Calculated properties

crystal; symmetry; system; functional; remark; result; measured
Hg6S5Te; P3m1, no. 156; -; Stillinger-Weber (force field); -; lowest optical-branch frequency at the BZ center (negative for an imaginary mode) 23.63 1/cm; -
Ge2SiC; P-4m2; at 12 GPa; TPSS; -; D(E) averaged from about 0.2 eV below to about 0.2 eV above EF 0.058 states/eV per atom; -
SrPdIn; P-6m2; -; GGA-PBEsol; -; bulk modulus K 49 GPa; -
ordered Hg0.2Zn0.8S0.2Se0.8; R3m, no. 160; -; PET-OMAD-S (machine-learned potential); -; lowest optical-branch frequency at the BZ center (negative for an imaginary mode) 23.85 1/cm; -
ordered Ti0.5Hf0.5S0.5Se1.5; P3m1, no. 156; under 1 GPa pressure; rVV10; -; volume 23 Å^3/atom; -
LiInTe2; R-3m; on the lattice of LiLuTe2; r²SCAN; -; "average nearest-neighbor distance ⟨dNN⟩ 3.018 Å; mean distance d_avg of the 6 nearest atoms from the In site 3.002 Å"; -
Rh2PtAl; P4/mmm; -; PET-OMat-S (machine-learned potential); -; "VRH shear modulus G 74.83 GPa; Young's modulus E in the Hill approximation 200.9 GPa; elastic constant C11 273.6 GPa; elastic constant C12 159.0 GPa; elastic constant C13 197.7 GPa; elastic constant C33 258.7 GPa"; -
Bi3CuO6; P2/m, no. 10; -; r²SCAN; -; formation energy per atom -1.1 eV per atom; -
In4PAsSb2; Pmm2; -0.5% biaxial strain in the (001) plane; optPBE-vdW; -; volume 32 Å^3/atom; -
PdSe2Sn; R-3m, no. 166; -; BLYP; -; formation energy per atom -0.2 eV per atom; -
C2NbTi; P-6m2, no. 187; -; LDA; -; lowest optical-branch frequency at the BZ center (negative for an imaginary mode) 287.9 1/cm; -
BrCsF3OTa; P1, no. 1; -; HSE06+D3(BJ); -; volume 22 Å^3/atom; -
BiGaGe2Se5; Cm, no. 8; -; evGW0@r2SCAN; -; calculated VBM–CBM gap 1.0 eV; -
HfSSe; P-3m1, no. 164; -; r2SCANh; -; calculated lowest direct band-gap energy E_dir 2.438 eV; -
IrNaTe2; P63/mmc, no. 194; +1.5% biaxial strain parallel to (0001); GGA-PBEsol; -; calculated lowest direct band-gap energy E_dir 0.450 eV; -
Mo2TiSi3; Amm2; +0.75% uniaxial strain along [010]; MACE-MPA-0 (machine-learned potential); -; volume 14 Å^3/atom; -
Cu2VZn3; P4/mmm, no. 123; -; PET-MAD-S 1.6 (machine-learned potential); -; formation energy per atom -0.1 eV per atom; -
monoclinic wolframite-type CuO4W; P2/c, no. 13; -; HSE; not the ground state; volume 11 Å^3/atom; CuO4W (P-1): volume = 11.02 Å³/atom (diffraction)
tungstenite (S2W); P63/mmc, no. 194; -; HSE06+D3(BJ); -; calculated lowest direct band-gap energy E_dir 2.264 eV; smallest direct gap = 1.98 eV (300 K, A exciton transition energy, exciton binding not added)
Fe2MnPt; R-3m, no. 166; -; HSE; not the ground state; formation energy per atom -0.1 eV per atom; -
RuV4W; Cmmm, no. 65; -1% biaxial strain parallel to (001); AM05; -; calculated VBM–CBM gap 0.0 eV; -
Bi3InO; Pm-3m, no. 221; -; HSE; without LO-TO splitting; maximum zone-center phonon frequency (no LO-TO splitting) 71 1/cm; -
ZrTiP2O; C2/m; -; r²SCAN; -; lowest optical-branch frequency at the BZ center (negative for an imaginary mode) 97.19 1/cm; -
BeZnCd2S4; P-42m; -; SevenNet-0 (machine-learned potential); -; bulk modulus K 66 GPa; -
As3In7N3Sb; Imm2, no. 44; -; r²SCAN; -; volume 23 Å^3/atom; -
O7Si2SrZr; C2, no. 5; -; rigid-ion Morse (force field); -; lowest optical-branch frequency at the BZ center (negative for an imaginary mode) 38.54 1/cm; -
F6LiV; C2/m, no. 12; +1.2% uniaxial strain parallel to [001]; r²SCAN; -; volume 13 Å^3/atom; -
ordered Hg0.6Zn0.4Te; I-4m2, no. 119; +1.2% uniaxial strain parallel to [001]; Stillinger-Weber (force field); -; "total energy per atom referenced to zero strain 0.511 meV/atom; σ (uniaxial, tension positive) 0.436 GPa"; -
ordered YTlS0.5Se1.5; P3m1, no. 156; -; r²SCAN; -; formation energy per atom -1.7 eV per atom; -
ordered Sr0.5Ca0.5CuSi; P4mm, no. 99; -; HSE; without LO-TO splitting; maximum zone-center phonon frequency (no LO-TO splitting) 277 1/cm; -
CdLi4N2; R-3m, no. 166; -; GGA-PBEsol; -; "lowest optical-branch frequency at the BZ center (negative for an imaginary mode) 154.3 1/cm; mean electronic dielectric constant ε∞ 6.847; orientation-averaged phonon thermal conductivity at room temperature 5.843 W/m-K; κL (⊥ c, 300 K) 4.728 W/m-K; lattice thermal conductivity parallel to c (300 K) 8.073 W/m-K; orientation-averaged phonon thermal conductivity at room temperature for isotopically pure material 5.979 W/m-K"; -
Cu2Ta; I4/mmm, no. 139; -; rev-vdW-DF2; doubtful: it includes the strain energy of another functional's geometry; formation energy per atom 0.1 eV per atom; -